Calculations on NdB₄ (space group P4/mbm, No. 127) with revTPSS yield a V/N of 11 Å^3/atom. When NdB4 (P4/mbm) is measured, the volume is 10.56 Å³/atom (diffraction).
Calculations on vacancy-ordered double perovskite Cs₂TeI₆ with SCAN yield a V/N of 46 Å^3/atom.
Calculations on rhombohedral BiFeO3 (space group R3c) with BEEF-vdW yield a V/N of 13 Å^3/atom. When it is measured, the volume is 12.40 Å³/atom (10 K, diffraction).
With DFT-HSE06, we obtain for Cs₂ZnGe₃S₈ (space group P2₁/c, No. 14) (remark: it relaxed far from the starting structure) a V/N of 30 Å^3/atom. Experiment gives it a volume of 27.55 Å³/atom (293 K, diffraction).